Computed values

Compound	Space group	Case	Functional	Computed minimum direct band gap [eV]	lab value
wurtzite ZnTe	No. 186	-	PBE+D3	1.265	ZnTe (P63mc): band gap 2.3 eV (nanostructure, micro-photoluminescence of single nanowires at room temperature)
CdHgZnS3	No. 44	+6.75% shear strain between [001] and [100]	LDA	0.519	-
rocksalt PbSe	-	-	r2SCAN	0.665	smallest direct gap 0.29 eV (rocksalt, 300 K, direct)
MgCdZn2O4	No. 156	-	HSE06@PBE	1.838	-